Task: estimate the DFT (PBEsol) result for HfVO4 (P-421m).
Answer: magnetic moment per atom 0.17 Bohr magnetons per atom

Task: estimate the r2SCAN meta-GGA result for HfWV2Si4 (Pmm2).
Answer: V/N 14.6 Å3/atom

Q: What does DFT (PBEsol) give for RuPtAg2Al4 (P4mm)?
A: The B0 is 147 GPa.

Q: What does r2SCAN meta-GGA give for Zr4Ta2SiC4 (C2/m) (pressure: 8 GPa)?
A: The DOS within ~0.4 eV of EF is 0.312 states/eV per atom.

Q: What does DFT-LDA give for Co2Ga2Se5 (P-3m1) (remark: doubtful)?
A: The G_VRH is 24.25 GPa, the VRH Young's modulus is 62.93 GPa, the elastic tensor component C11 is 122.6 GPa, the elastic tensor component C12 is 46.36 GPa, the elastic tensor component C13 is 24.90 GPa and the elastic tensor component C33 is 62.56 GPa.

Q: What does HSE06 hybrid DFT give for AgAuIn4 (Ama2)?
A: The calculated band-gap energy is 0.00 eV.

Task: estimate the rVV10 result for C20H20S2 (P-1) (pressure: 1 GPa).
Answer: V/N 8.7 Å3/atom
In the lab, C20H20S2 (P-1) at ambient pressure shows a volume of 10.03 Å³/atom (300 K, diffraction).

Task: estimate the r2SCAN meta-GGA result for Nb2TaMo6 (C2/m) (uniaxial [100] strain of -4.5%, laterally clamped).
Answer: DOS within ~0.2 eV of EF 0.473 states/eV per atom, strain energy 44.03 meV/atom and uniaxial stress (+ tensile, − compressive) -19.89 GPa